DFT results

1. ordered Cd0.6Zn0.4Te (Imm2), Cl_Te defect (next to 1 Cd and 3 Zn), doped with 10% chlorine: r2SCAN theoretical largest Eg near the Fermi energy 1.013 eV, theoretical energy gap between occupied and unoccupied states 0.000 eV [experiment: Cd0.6Zn0.4Te (alloy, F-43m): band gap 1.84 eV (film, 4.5 K, exciton photoluminescence plus binding energy)]